DFT results

r2SCAN+U gives triclinic Fe2Cr3O12 [P-1] a volume per atom of 13.7 Å³/atom. r2SCAN+rVV10 gives monoclinic C9H4N2O4Pb [P2_1/c] a volume per atom of 10.2 Å³/atom. r2SCAN+rVV10 predicts that tetragonal Y4SbSe3 [I4/mmm] has a volume per atom of 25.2 Å³/atom. r2SCAN+U+rVV10 gives monoclinic KBiCuBr6 [C2] a volume per atom of 33.3 Å³/atom. r2SCAN+rVV10 gives K2Ge3Te5 [C2/m] a volume per atom of 33.2 Å³/atom. r2SCAN meta-GGA predicts that orthorhombic Mn6Co5Rh [Immm] has a volume per atom of 11.9 Å³/atom. r2SCAN meta-GGA predicts that orthorhombic CaPd2Sn [Pmmn] has a volume per atom of 21.2 Å³/atom. r2SCAN+U gives trigonal Rb3ThU2O9 [P3m1] a volume per atom of 16.9 Å³/atom. r2SCAN meta-GGA gives tetragonal MgGa2S4 [P-42m] a volume per atom of 22.0 Å³/atom. In experiments on MgGa2S4 (C2/c), the volume is 20.81 Å³/atom (diffraction). r2SCAN meta-GGA gives RbCmO2 [R-3m] a volume per atom of 18.4 Å³/atom. r2SCAN+rVV10 predicts that triclinic AgSe2Br6 [P-1] has a volume per atom of 30.2 Å³/atom. r2SCAN meta-GGA gives monoclinic Tl(HF)2(AsF6) [C2/m] a volume per atom of 14.6 Å³/atom. r2SCAN meta-GGA predicts that orthorhombic Al5O6(BO3) [Cmc2_1] has a volume per atom of 10.9 Å³/atom. When it is measured, the volume is 10.91 Å³/atom (diffraction). r2SCAN meta-GGA predicts that tetragonal YbNi4P2 [P4_2/mnm] has a volume per atom of 12.5 Å³/atom. In experiments on YbNi4P2 (P42/mnm), the volume is 12.75 Å³/atom (diffraction). r2SCAN meta-GGA gives tetragonal SrUO2N [I4/mcm] a volume per atom of 15.5 Å³/atom. r2SCAN+rVV10 gives triclinic K2VSe2S [P-1] a volume per atom of 29.0 Å³/atom. r2SCAN+rVV10 gives trigonal Cs2SnAs2S6 [P-3m1] a volume per atom of 28.2 Å³/atom. r2SCAN meta-GGA predicts that Mg6InGa [C2/m] has a volume per atom of 21.3 Å³/atom. r2SCAN+rVV10 gives orthorhombic Y4SnTe3 [Cmmm] a volume per atom of 29.4 Å³/atom. r2SCAN meta-GGA predicts that Tm3Co11B4 [P6/mmm] has a volume per atom of 11.5 Å³/atom. r2SCAN meta-GGA gives tetragonal FeNi2RhN [P4/mmm] a volume per atom of 10.8 Å³/atom. r2SCAN meta-GGA gives tetragonal La2TiAu3Al4 [P-4m2] a volume per atom of 21.0 Å³/atom. r2SCAN meta-GGA gives tetragonal SrCaTiO4 [I4mm] a volume per atom of 13.0 Å³/atom. r2SCAN meta-GGA predicts that orthorhombic LaCuMg2S4 [Cmcm] has a volume per atom of 19.3 Å³/atom. r2SCAN+U gives orthorhombic KVOF3 [Pnma] a volume per atom of 14.8 Å³/atom. r2SCAN meta-GGA predicts that tetragonal SrMgAl3 [I-4m2] has a volume per atom of 23.6 Å³/atom. r2SCAN meta-GGA predicts that V7Al [Cmmm] has a volume per atom of 13.5 Å³/atom. r2SCAN meta-GGA gives monoclinic Na3Ca2SbS6 [C2/m] a volume per atom of 22.5 Å³/atom. r2SCAN meta-GGA gives trigonal CaMg2(PO4)2 [P-3] a volume per atom of 13.4 Å³/atom. r2SCAN meta-GGA gives anticotunnite Mg2Ge a volume per atom of 19.9 Å³/atom. r2SCAN+rVV10 gives triclinic C26H22Br2N2O4 [P-1] a volume per atom of 9.9 Å³/atom. r2SCAN meta-GGA gives monoclinic Ba2AuIn2 [C2/m] a volume per atom of 34.2 Å³/atom.